First-principles data

cassiterite (tin(IV) oxide), applied [100]–[001] shear of +3.6%; PET-MAD-S 1.6 (machine-learned potential) (remark: without LO-TO splitting); maximum zone-center phonon frequency (no LO-TO splitting): 760 cm-1 [experiment: unstrained SnO2 (rutile (cassiterite), P42/mnm): highest zone-centre phonon = 773 cm⁻¹ (Raman)]
cadmium dichloride (CdCl2) (R-3m, no. 166), -0.75% [1-100] uniaxial strain; PBE+D3(BJ) (remark: without LO-TO splitting); maximum zone-center phonon frequency (no LO-TO splitting): 225 cm-1
ordered W0.5Mo0.5SeTe (P-6m2, no. 187), +2.25% [1-100] uniaxial strain; rVV10 (remark: without LO-TO splitting); maximum zone-center phonon frequency (no LO-TO splitting): 276 cm-1
ordered ScTeCl0.5I0.5 (P3m1, no. 156); PBE+D3(BJ) (remark: without LO-TO splitting); maximum zone-center phonon frequency (no LO-TO splitting): 281 cm-1
Ba2 Nb1 O6 Zr1 (P4/mmm, no. 123); MACE-MPA-0 (machine-learned potential) (remark: without LO-TO splitting); maximum zone-center phonon frequency (no LO-TO splitting): 586 cm-1
I1 Mg1 Sc1 Te2 (I-4m2, no. 119); PET-MAD-S 1.6+D3(BJ) (machine-learned potential) (remark: without LO-TO splitting); maximum zone-center phonon frequency (no LO-TO splitting): 282 cm-1
ordered Sn0.25Si0.25Ge0.5 (P3m1, no. 156), -1.2% [11-20] uniaxial strain; PBE (remark: without LO-TO splitting); maximum zone-center phonon frequency (no LO-TO splitting): 363 cm-1
ordered AlP0.25As0.5Sb0.25 (Amm2, no. 38); PBE (remark: without LO-TO splitting); maximum zone-center phonon frequency (no LO-TO splitting): 379 cm-1
Hf1 S1 Te1, 2D sheet, biaxial in-plane strain ε = +2%; PBE (remark: without LO-TO splitting); maximum zone-center phonon frequency (no LO-TO splitting): 269 cm-1
Rh2CuAl2 (P3m1); MACE-MPA-0 (machine-learned potential) (remark: without LO-TO splitting); maximum zone-center phonon frequency (no LO-TO splitting): 330 cm-1
zinc-blende aluminium nitride; PBE (remark: without LO-TO splitting); maximum zone-center phonon frequency (no LO-TO splitting): 635 cm-1 [experiment: AlN (F-43m): highest zone-centre phonon = 646 cm⁻¹ (film, infrared spectroscopic ellipsometry)]
ordered Ca0.5Sr0.5HfO3 (Amm2, no. 38); PBE (remark: without LO-TO splitting); maximum zone-center phonon frequency (no LO-TO splitting): 777 cm-1
La2 Ni1 O6 Zn1 (R-3, no. 148), under uniaxial strain of +3% in the [0001] direction, other dimensions fixed; PBEsol (remark: without LO-TO splitting); maximum zone-center phonon frequency (no LO-TO splitting): 617 cm-1
ordered In0.5Ga0.5As0.5Sb0.5 (P3m1, no. 156), applied [0001]–[1-100] shear of +1.5%; LDA (remark: without LO-TO splitting); maximum zone-center phonon frequency (no LO-TO splitting): 246 cm-1
Ni3 Ru4 (I4/mmm, no. 139); MACE-MPA-0 (machine-learned potential) (remark: without LO-TO splitting); maximum zone-center phonon frequency (no LO-TO splitting): 226 cm-1
VCo2PtSi2 (P21/m); SevenNet-l3i5 (machine-learned potential) (remark: without LO-TO splitting); maximum zone-center phonon frequency (no LO-TO splitting): 394 cm-1
rutile titanium(IV) oxide (P4_2/mnm, no. 136), -2% [001] uniaxial strain; MACE-MPA-0 (machine-learned potential) (remark: without LO-TO splitting); maximum zone-center phonon frequency (no LO-TO splitting): 761 cm-1 [experiment: unstrained TiO2 (rutile, P42/mnm): highest zone-centre phonon = 826 cm⁻¹ (B2g, highest Raman-active mode)]
Nb1 Pt1 S2 Se2 (P2/m, no. 10); PBE+D3(BJ) (remark: without LO-TO splitting); maximum zone-center phonon frequency (no LO-TO splitting): 317 cm-1
ordered CuIn0.5Ga0.5O2 (P-3m1, no. 164); r2SCAN (remark: without LO-TO splitting); maximum zone-center phonon frequency (no LO-TO splitting): 740 cm-1
Al2 N1 P1 (P3m1, no. 156), -1% equibiaxial strain in (0001); PBEsol (remark: without LO-TO splitting); maximum zone-center phonon frequency (no LO-TO splitting): 645 cm-1
InN (F-43m), -3% biaxial strain in the (001) plane, other dimensions held; LDA (remark: without LO-TO splitting); maximum zone-center phonon frequency (no LO-TO splitting): 525 cm-1 [experiment: InN (F-43m): highest zone-centre phonon = 457 cm⁻¹ (film, Raman scattering)]
Al2 Ru1 (I4/mmm, no. 139), under 12 GPa pressure; PBE (remark: without LO-TO splitting); maximum zone-center phonon frequency (no LO-TO splitting): 471 cm-1
C1 Ca3 Te1 (Pm-3m, no. 221), under uniaxial strain of -2.25% in the [001] direction, other dimensions fixed; PBEsol (remark: without LO-TO splitting); maximum zone-center phonon frequency (no LO-TO splitting): 411 cm-1
stannic sulfide (SnS2), 2D sheet, biaxial in-plane strain ε = +3%; r2SCAN (remark: without LO-TO splitting); maximum zone-center phonon frequency (no LO-TO splitting): 345 cm-1